Q: What does PBE give for Al2AsSb (No. 115)?
A: The bulk modulus K is 57 GPa.

Task: estimate the PBE result for tantalum arsenide (TaAs) (No. 189).
Answer: bulk modulus K 137 GPa

Q: What does PET-OMat-S (machine-learned potential) give for W3MoGeSi7 (Amm2)?
A: The bulk modulus K is 205 GPa.

Task: estimate the PET-OMat-S (machine-learned potential) result for Pd3PtNiSi5 (No. 99).
Answer: bulk modulus K 168 GPa

Task: estimate the SevenNet-l3i5+D3(BJ) (machine-learned potential) result for In2CS (No. 160).
Answer: bulk modulus K 76 GPa

Q: What does SevenNet-0 (machine-learned potential) give for fcc cobalt?
A: The bulk modulus K is 123 GPa.
Experiment gives Co (Fm-3m) a bulk modulus of 182 GPa (300 K).

Task: estimate the GFN1-xTB (tight binding) result for AlB3N2As2 (No. 156).
Answer: bulk modulus K 168 GPa

Task: estimate the PBE result for Ge4S7Se (No. 160).
Answer: bulk modulus K 49 GPa

Q: What does LDA give for PbSi7C8 (No. 156)?
A: The bulk modulus K is 206 GPa.

Q: What does PBEsol give for Mg4TiSiO8 (No. 216)?
A: The bulk modulus K is 167 GPa.

Q: What does PET-MAD-S 1.6 (machine-learned potential) give for rubidium hexafluorotitanate (Rb2TiF6) (No. 164)?
A: The bulk modulus K is 31 GPa.

Task: estimate the PBEsol result for wurtzite InN (P63mc).
Answer: bulk modulus K 136 GPa
Experimentally, it has a bulk modulus of 144 GPa (wurtzite, X-ray diffraction).